Calculated properties

α-Sn (Fd-3m) by LAK (remark: without LO-TO splitting) => highest zone-center phonon frequency 176 cm⁻¹ [measured: Sn (alpha-Sn, diamond structure, Fd-3m): highest zone-centre phonon = 197 cm⁻¹ (film, Raman spectroscopy)]
tetragonal YLiF4 by vdW-DF3-opt2 (remark: without LO-TO splitting) => highest zone-center phonon frequency 473 cm⁻¹ [measured: highest zone-centre phonon = 447 cm⁻¹ (Raman)]
Cr2O3 (#167) by rev-vdW-DF2 (remark: without LO-TO splitting) => highest zone-center phonon frequency 632 cm⁻¹
wurtzite AlN (P63mc) by AM05 (remark: without LO-TO splitting) => highest zone-center phonon frequency 715 cm⁻¹ [measured: AlN (F-43m): highest zone-centre phonon = 646 cm⁻¹ (film, infrared spectroscopic ellipsometry)]
rock-salt EuS by LDA (remark: without LO-TO splitting) => highest zone-center phonon frequency 236 cm⁻¹ [measured: zone-centre TO phonon = 178 cm⁻¹ (300 K)]
rhombohedral Bi2Te3 by vdW-DF2 (remark: without LO-TO splitting) => highest zone-center phonon frequency 125 cm⁻¹ [measured: highest zone-centre phonon = 133 cm⁻¹ (rhombohedral, 300 K, Raman)]
GaN by GGA-PBEsol (remark: without LO-TO splitting) => highest zone-center phonon frequency 678 cm⁻¹ [measured: highest zone-centre phonon = 692 cm⁻¹ (300 K, inelastic x-ray scattering)]
Ag2WO4 (Pnn2) by LAK (remark: without LO-TO splitting) => highest zone-center phonon frequency 894 cm⁻¹ [measured: Ag2WO4 (Fd-3m): highest zone-centre phonon = 912 cm⁻¹ (powder, micro-Raman)]